Computed values

1. ordered CdTe0.5Se0.5 (#122): r2SCAN+rVV10 density 5.71 g/cm³, energy above competing phases 7 meV/atom, cohesive energy 2.58 eV/atom
2. MgTeO4 (#63): r2SCAN meta-GGA density 4.52 g/cm³, energy above competing phases 172 meV/atom, cohesive energy 4.16 eV/atom
3. beryllium(10-11) (#194): r2SCAN meta-GGA surface energy 1.95 J/m2; vs experiment: Be (hcp, P63/mmc): mean surface energy = 1 J/m²
4. copper(II) tetracyanoborate (#12): r2SCAN+rVV10 (remark: the magnetic order is undecided) largest atomic moment 0.75 μB, magnetisation 0.04 T, lead of parallel spins over the best other order 0.0 meV per magnetic atom
5. Be8PbSn7As12P4 (#1): r2SCANh net magnetic moment 0.00 μB/atom
6. Mo3Cr13 (Amm2): r2SCAN meta-GGA volume 13.5 Å³/atom
7. Tl2Ba3O6 (I4/mmm): HSE06 hybrid DFT calculated band gap 0.09 eV
8. BaCu2O2 (#141): r2SCANh calculated least direct gap 2.34 eV, density 5.99 g/cm³, energy above competing phases -20 meV/atom
9. MnPdAs (#216): r2SCAN meta-GGA net magnetic moment 1.39 μB/atom
10. FeCo6Ga5 (#164): r2SCAN meta-GGA shear modulus 101 GPa, Young's modulus 258 GPa
11. KSrMnO4 (#19): r2SCAN+U shear modulus 35 GPa, Young's modulus 89 GPa
12. CuZnGaS3 (#122): HSE06 hybrid DFT calculated band gap 2.31 eV
13. bismuth scandate (#15): HSE06 hybrid DFT volume 13.8 Å³/atom; vs experiment: BiScO3 (C2): volume = 13.73 Å³/atom (diffraction)
14. AgCdInSe3 (C2221), (011) surface: r2SCAN+rVV10 surface energy 0.47 J/m2
15. LiGaI3 (#11): HSE06 hybrid DFT calculated least direct gap 3.32 eV
16. K2BeSe2 (#72): r2SCAN meta-GGA density 3.05 g/cm³, energy above competing phases -48 meV/atom, cohesive energy 3.36 eV/atom